Formula; Symmetry; System; Functional; Remark; Result; measured
orthorhombic RuCo₂Si₆; Immm; -; revPBE; -; electronic density of states near the Fermi level (within about 0.2 eV) 0.464 states/eV per atom; -
Si2GeSn; Cm; -1.2% uniaxial strain along [100]; LDA; -; "cell parameter a 20.89 Å; b lattice parameter 4.005 Å; unit-cell parameter c 7.068 Å; density ρ 4.412 g/cm^3; average nearest-neighbor distance 2.416 Å; d_min(Ge–first shell) 2.414 Å"; -
hexagonal Mg₆SiO₈; P6₃mc; -; PBE; -; "density ρ 2.253 g/cm^3; average nearest-neighbor distance 1.837 Å; cell parameter a 6.875 Å; unit-cell parameter c 10.87 Å; mean Mg-site bond distance (CN = 2) 1.976 Å"; -
tetragonal Ag₂HgO₂; I4/mmm; -; MACE-MPA-0 (machine-learned potential); -; "shear modulus (VRH average) 14.38 GPa; VRH-averaged elastic modulus E 40.47 GPa; elastic constant C11 90.40 GPa; elastic constant C12 41.79 GPa; elastic constant C13 77.22 GPa; elastic constant C33 158.8 GPa"; -
tetragonal ordered Mg₀.₅Cd₀.₅CuO₂; P4mm; -; r2SCAN; -; "cell parameter a 3.902 Å; density ρ 5.108 g/cm^3; average nearest-neighbor distance 1.991 Å"; -
Bi5As3; R3m; -; PET-OMAD-S (machine-learned potential); -; frequency of the lowest Γ-point optical mode (negative values denote imaginary frequencies) 28.44 cm⁻¹; -
tetragonal magnesium metal; I4/mmm; -; PBEsol; -; "electronic density of states near the Fermi level (within about 0.2 eV) 0.430 states/eV per atom; elastic constant C11 31.64 GPa; elastic constant C12 41.48 GPa; elastic constant C13 35.30 GPa; elastic constant C33 49.53 GPa; elastic constant C44 31.57 GPa"; -
R8 Si; R-3; +2% biaxial strain in the (0001) plane; spline MEAM (force field); "doubtful: this method may have relaxed the cell to another structure than the given one; without LO-TO splitting"; highest optical phonon frequency at Γ 534 cm⁻¹; unstrained Si (Fd-3m): highest zone-centre phonon 521 cm⁻¹ (at room temperature, by Raman spectroscopy)
monoclinic YLuSi₂O₇; C2; +1.5% uniaxial strain parallel to [010]; PBEsol; -; cell volume per atom 12.7 Å3/atom; -
trigonal BaSrCdAs₂; P3m1; -; PBE; -; cell volume per atom 32.2 Å3/atom; -
tetragonal ordered PbHf₀.₅Ti₀.₅O₃; P4/mmm; -; PBEsol; -; frequency of the lowest Γ-point optical mode (negative values denote imaginary frequencies) -194.6 cm⁻¹; -
As3SbSe3Te3; Pm; -; r2SCAN+rVV10; -; frequency of the lowest Γ-point optical mode (negative values denote imaginary frequencies) -38.65 cm⁻¹; -
orthorhombic ordered Hf₀.₅Zr₀.₅SiO₄; C222; +1% uniaxial strain parallel to [100]; PBE; -; "maximum distance from Zr to its first-shell neighbors 2.183 Å; average transverse strain -0.329 %"; -
orthorhombic KLaTi₂O₆; Pmm2; -; SevenNet-l3i5 (machine-learned potential); -; cell volume per atom 12.3 Å3/atom; -
orthorhombic FeNi₇; Cmmm; +1.2% uniaxial strain parallel to [001]; PBEsol; -; "maximum distance from Fe to its first-shell neighbors 2.487 Å; average transverse strain -0.349 %"; -
hexagonal VSSe; P6̄m2; without spin polarization; WC; -; electronic density of states near the Fermi level (within about 0.2 eV) 0.992 states/eV per atom; -